Computed values

According to PBE+D3, KAl3(SO4)2(OH)6 (R-3m) has a sound velocity, longitudinal of 6.87 km s⁻¹, a transverse sound velocity v_t of 4.30 km s⁻¹ and a Debye characteristic temperature of 655 K.
At the r2SCAN+rVV10 level, filled skutterudite LaFe₄Sb₁₂ shows a sound velocity, longitudinal of 4.59 km s⁻¹, a transverse sound velocity v_t of 2.89 km s⁻¹ and a Debye characteristic temperature of 334 K. When it is measured, the longitudinal speed of sound is 4.6 km/s (skutterudite, 298 K, 99% dense), the transverse speed of sound is 2.71 km/s (skutterudite, 298 K, 99% dense) and the Debye temperature is 305 K.
According to DFT-PBE, chalcopyrite zinc tin arsenide has a sound velocity, longitudinal of 4.22 km s⁻¹, a transverse sound velocity v_t of 2.41 km s⁻¹ and a Debye characteristic temperature of 265 K. In the lab, ZnSnAs2 (I-42d) shows a transverse speed of sound of 2.49 km/s and a Debye temperature of 271 K (from data near 4 K, thermal conductivity).
According to vdW-DF2, periclase (magnesium oxide) has a sound velocity, longitudinal of 9.40 km s⁻¹, a transverse sound velocity v_t of 5.82 km s⁻¹ and a Debye characteristic temperature of 885 K. In experiments on it, the longitudinal speed of sound is 9.771 km/s (polycrystal, 99.95% dense, 295 K, ultrasonic interferometry), the transverse speed of sound is 6.049 km/s (rock salt, 300 K, Hill average from single-crystal constants, ultrasonic pulse) and the Debye temperature is 942 K (periclase).
At the BLYP level, YAG (YAG) (Ia3̄d) shows a sound velocity, longitudinal of 8.27 km s⁻¹, a transverse sound velocity v_t of 4.84 km s⁻¹ and a Debye characteristic temperature of 710 K. When it is measured, the longitudinal speed of sound is 8.6 km/s (Voigt-Reuss-Hill average of measured elastic constants), the transverse speed of sound is 4.95 km/s (Voigt-Reuss-Hill average of measured elastic constants) and the Debye temperature is 710 K (polycrystal, from elastic constants, ultrasonic pulse-echo speeds of sound).
According to rev-vdW-DF2, cubic iron disulfide has a sound velocity, longitudinal of 8.30 km s⁻¹, a transverse sound velocity v_t of 5.25 km s⁻¹ and a Debye characteristic temperature of 727 K. Experimentally, it has a longitudinal speed of sound of 7.9 km/s (pyrite), a transverse speed of sound of 5.18 km/s (pyrite) and a Debye temperature of 630 K (cubic, calorimetric).
At the vdW-DF2 level, face-centered cubic nickel shows a sound velocity, longitudinal of 5.50 km s⁻¹, a transverse sound velocity v_t of 2.90 km s⁻¹ and a Debye characteristic temperature of 421 K. In the lab, Ni (Fm-3m) shows a longitudinal speed of sound of 5.6 km/s (isotropic), a transverse speed of sound of 2.96 km/s (polycrystal, 293 K) and a Debye temperature of 472 K (single crystal, from elastic constants, from low-temperature single-crystal elastic constants).
According to vdW-DF2, MAX-phase Ti₂AlN has a sound velocity, longitudinal of 8.27 km s⁻¹, a transverse sound velocity v_t of 5.07 km s⁻¹ and a Debye characteristic temperature of 695 K. Experimentally, it has a longitudinal speed of sound of 8553 m/s (211 MAX phase), a transverse speed of sound of 5.328 km/s (polycrystal, resonant ultrasound spectroscopy) and a Debye temperature of 600 K (211 MAX phase, diffraction).